formula	space group	case	measured	functional	result
ZrNb3Al2C2	P3m1	under an applied pressure of 3 GPa	-	r²SCAN	cell parameter a 3.129 angstrom; c-axis length 14.04 angstrom; ρ 6.245 g/cc; mean distance to the closest neighbouring atom 2.360 angstrom; shortest bond length from Al to its first coordination sphere 2.846 angstrom; maximum first-shell bond length around aluminum 3.129 angstrom
Pb2TiHfO6	Amm2	under an applied pressure of 3 GPa	-	GGA-PBEsol	cell parameter a 3.999 angstrom; unit-cell edge length b 7.949 angstrom; c-axis length 8.141 angstrom; ρ 9.454 g/cc; mean distance to the closest neighbouring atom 2.042 angstrom; shortest bond length from O to its first coordination sphere 1.798 angstrom
omega-phase Ti	-	-	a = 4.627, c = 2.83 Å (polycrystal, X-ray diffraction); Ti (P63/mmc): density 4.5 g/cm³ (wire)	GGA-PBEsol	cell parameter a 4.507 angstrom; c-axis length 2.796 angstrom; ρ 4.850 g/cc; mean distance to the closest neighbouring atom 2.666 angstrom
HoDy4V2B6	R-3m	-	-	GGA-PBE	cell parameter a 5.469 angstrom; c-axis length 24.04 angstrom
TiTaGe2Si2	F222	-	-	r²SCAN	cell parameter a 4.904 angstrom; unit-cell edge length b 8.510 angstrom; c-axis length 8.671 angstrom; ρ 7.898 g/cc; mean distance to the closest neighbouring atom 2.572 angstrom; shortest bond length from Ge to its first coordination sphere 2.552 angstrom
B1 ZnO	-	-	a = 4.28 Å (powder, energy-dispersive synchrotron X-ray diffraction), density 6.91 g/cm³ (rock salt)	GGA-PBEsol	cell parameter a 4.274 angstrom; ρ 6.923 g/cc; mean distance to the closest neighbouring atom 2.137 angstrom
Si6C5Ge	P3m1	-	-	rev-vdW-DF2	cell parameter a 3.060 angstrom; c-axis length 18.35 angstrom; ρ 3.361 g/cc; mean distance to the closest neighbouring atom 1.934 angstrom
YNbSe2Te2	P-6m2	under an applied pressure of 6 GPa	-	r²SCAN+D3(BJ)	cell parameter a 3.760 angstrom; c-axis length 11.95 angstrom; ρ 6.749 g/cc; mean distance to the closest neighbouring atom 2.773 angstrom; shortest bond length from Te to its first coordination sphere 2.782 angstrom; maximum first-shell bond length around tellurium 2.782 angstrom
La2ZnSnO6	R-3	-	-	GGA-PBE	cell parameter a 5.808 angstrom; c-axis length 13.84 angstrom; ρ 6.874 g/cc; mean distance to the closest neighbouring atom 2.144 angstrom
NbN	Fm-3m	under an applied pressure of 4.5 GPa	NbN (NaCl type, Fm-3m) at ambient pressure: a = 4.37 Å; NbN (fcc, Fm-3m) at ambient pressure: density 8.4 g/cm³ (298 K)	GGA-PBEsol	cell parameter a 4.352 angstrom; ρ 8.613 g/cc; mean distance to the closest neighbouring atom 2.176 angstrom; shortest bond length from N to its first coordination sphere 2.176 angstrom; maximum first-shell bond length around nitrogen 2.176 angstrom; ΔV/V_0 -1.295 %
Pt2Ni2SiGe3	Pm	+3.6% uniaxial strain parallel to [010]	-	GGA-PBE	cell parameter a 5.452 angstrom; unit-cell edge length b 3.744 angstrom; c-axis length 5.953 angstrom; ρ 10.30 g/cc; mean distance to the closest neighbouring atom 2.425 angstrom; shortest bond length from Si to its first coordination sphere 2.343 angstrom
ZrO2	Pca21	+1% biaxial strain in the (001) plane	ZrO2 (Pca21): a = 5.26, b = 5.068, c = 5.077 Å (diffraction, on the paper's own axes); unstrained ZrO2 (monoclinic, P21/c): density 5.7 g/cm³ (given as specific gravity)	GGA-PBEsol	cell parameter a 5.309 angstrom; unit-cell edge length b 5.101 angstrom; c-axis length 5.038 angstrom; ρ 5.999 g/cc; mean distance to the closest neighbouring atom 2.072 angstrom; shortest bond length from O to its first coordination sphere 2.043 angstrom
Ti5Nb	Pmmm	biaxially strained by -1.2% in the (010) plane	-	GGA-PBE	cell parameter a 2.914 angstrom; unit-cell edge length b 4.048 angstrom; c-axis length 8.849 angstrom; ρ 5.286 g/cc; mean distance to the closest neighbouring atom 2.890 angstrom; shortest bond length from Ti to its first coordination sphere 2.880 angstrom
InAlPAs	Pmm2	-2% uniaxial strain parallel to [100]	-	GGA-PBEsol	cell parameter a 3.986 angstrom; unit-cell edge length b 4.096 angstrom; c-axis length 5.833 angstrom; ρ 4.320 g/cc; mean distance to the closest neighbouring atom 2.442 angstrom; shortest bond length from As to its first coordination sphere 2.459 angstrom
V3C2F	P-4m2	biaxially strained by +1.2% in the (001) plane	-	GGA-PBE	cell parameter a 2.811 angstrom; c-axis length 8.012 angstrom; ρ 5.138 g/cc; mean distance to the closest neighbouring atom 2.111 angstrom; shortest bond length from V to its first coordination sphere 2.057 angstrom; maximum first-shell bond length around vanadium 2.226 angstrom
MnFeNi6	P4/mmm	+1.2% uniaxial strain along [001]	-	GGA-PBE	cell parameter a 5.006 angstrom; c-axis length 3.604 angstrom; ρ 8.512 g/cc; mean distance to the closest neighbouring atom 2.490 angstrom; shortest bond length from Fe to its first coordination sphere 2.503 angstrom; maximum first-shell bond length around iron 2.514 angstrom
NdCo4Al8	I4/mmm	-	-	GGA-PBE	cell parameter a 8.607 angstrom; c-axis length 5.121 angstrom
TaVO5	I4mm	under an applied pressure of 8 GPa	-	GGA-PBE	cell parameter a 5.087 angstrom; c-axis length 8.818 angstrom; ρ 4.540 g/cc; mean distance to the closest neighbouring atom 1.777 angstrom; shortest bond length from Ta to its first coordination sphere 1.846 angstrom; maximum first-shell bond length around tantalum 1.907 angstrom
TaSbO5	I4mm	under an applied pressure of 20 GPa	-	GGA-PBE	cell parameter a 5.281 angstrom; c-axis length 7.959 angstrom; ρ 5.726 g/cc; mean distance to the closest neighbouring atom 1.833 angstrom; shortest bond length from Ta to its first coordination sphere 1.768 angstrom; maximum first-shell bond length around tantalum 1.892 angstrom
2H-MoTe2	-	-	a = 3.518, c = 13.974 Å (2H, literature diffraction data), density 7.7 g/cm³ (hexagonal, 298 K)	rev-vdW-DF2	cell parameter a 3.534 angstrom; c-axis length 14.06 angstrom; ρ 7.669 g/cc; mean distance to the closest neighbouring atom 2.731 angstrom
Ti2NbVO8	Immm	-2.4% biaxial strain in the (010) plane	-	GGA-PBEsol	cell parameter a 5.755 angstrom; unit-cell edge length b 6.584 angstrom; c-axis length 6.430 angstrom; ρ 5.010 g/cc; mean distance to the closest neighbouring atom 1.927 angstrom; shortest bond length from Ti to its first coordination sphere 1.924 angstrom
ScInAl4N6	Cm	biaxially strained by +3% in the (001) plane	-	GGA-PBE	cell parameter a 5.831 angstrom; unit-cell edge length b 10.14 angstrom; c-axis length 5.022 angstrom; ρ 3.933 g/cc; mean distance to the closest neighbouring atom 1.965 angstrom; shortest bond length from N to its first coordination sphere 1.912 angstrom
Ga2Te5	I4/m	-	a = 7.913, c = 6.848 Å (tetragonal), density 5.85 g/cm³ (tetragonal, single crystal, directly measured density)	GGA-PBEsol	cell parameter a 7.875 angstrom; c-axis length 6.813 angstrom; ρ 6.110 g/cc; mean distance to the closest neighbouring atom 2.704 angstrom
AgInPCl	P-6m2	under an applied pressure of 4 GPa	-	GGA-PBE	cell parameter a 4.529 angstrom; c-axis length 5.483 angstrom; ρ 4.929 g/cc; mean distance to the closest neighbouring atom 2.615 angstrom; shortest bond length from P to its first coordination sphere 2.615 angstrom; maximum first-shell bond length around phosphorus 2.741 angstrom
WMoO6	P4/nmm	biaxially strained by +1.5% in the (001) plane	-	GGA-PBEsol	cell parameter a 5.382 angstrom; c-axis length 7.839 angstrom; ρ 5.497 g/cc; mean distance to the closest neighbouring atom 1.831 angstrom; shortest bond length from O to its first coordination sphere 1.740 angstrom; maximum first-shell bond length around oxygen 1.922 angstrom
Ca6As2Cl3Br3	P-4m2	-	-	GGA-PBEsol	cell parameter a 5.781 angstrom; c-axis length 11.55 angstrom; ρ 3.168 g/cc; mean distance to the closest neighbouring atom 2.852 angstrom
Mn2PbO4	Ama2	-	-	PBE+U	cell parameter a 8.172 angstrom; unit-cell edge length b 10.49 angstrom; c-axis length 5.363 angstrom
CdI2-type HfSe2	-	biaxially strained by +0.8% in the (0001) plane	unstrained HfSe2 (P-3m1): density 7.46 g/cm³; unstrained HfSe2 (octahedral coordination, P-3m1): a = 3.748, c = 6.159 Å	PBE+D3(BJ)	cell parameter a 3.745 angstrom; c-axis length 6.059 angstrom; ρ 7.591 g/cc; mean distance to the closest neighbouring atom 2.673 angstrom; shortest bond length from Hf to its first coordination sphere 2.673 angstrom; maximum first-shell bond length around hafnium 2.673 angstrom
Zr2Ti2Fe5Ni3	P63/mmc	-	-	GGA-PBE	cell parameter a 4.873 angstrom; c-axis length 15.72 angstrom
Nb3MoO8	C222	-	-	GGA-PBEsol	cell parameter a 5.652 angstrom; unit-cell edge length b 8.575 angstrom; c-axis length 5.664 angstrom; ρ 6.081 g/cc; mean distance to the closest neighbouring atom 1.983 angstrom; shortest bond length from O to its first coordination sphere 1.944 angstrom
Cr5Te8	C2/m	biaxially strained by +2% in the (001) plane	-	DFT-LDA	cell parameter a 11.43 angstrom; unit-cell edge length b 7.873 angstrom; c-axis length 8.682 angstrom; ρ 7.173 g/cc; mean distance to the closest neighbouring atom 2.642 angstrom; shortest bond length from Cr to its first coordination sphere 2.628 angstrom
TiNiP	Pnma	-	-	GGA-PBE	cell parameter a 6.059 angstrom; unit-cell edge length b 3.568 angstrom; c-axis length 6.929 angstrom